{"compound": "double perovskite Ba2CoMoO6", "experiment": "ordered moment 2 μB (for Co, 4 K, neutron diffraction)", "method": "DFT (r2SCAN)", "largest atomic moment [μB]": 2.60, "magnetisation [T]": 0.00, "lead of parallel spins over the best other order [meV per magnetic atom]": -16}
{"compound": "Mn5SiB2", "space_group": "I4/mcm", "method": "DFT (r2SCAN)", "volume [Å³/atom]": 10.1}
{"compound": "BaGa2Se4", "space_group": "#125", "method": "DFT (r2SCAN)", "volume [Å³/atom]": 29.2}
{"compound": "BaMg2N2", "space_group": "P-3m1", "method": "DFT (r2SCAN)", "density [g/cm³]": 4.52, "energy above competing phases [meV/atom]": 71, "cohesive energy [eV/atom]": 3.75}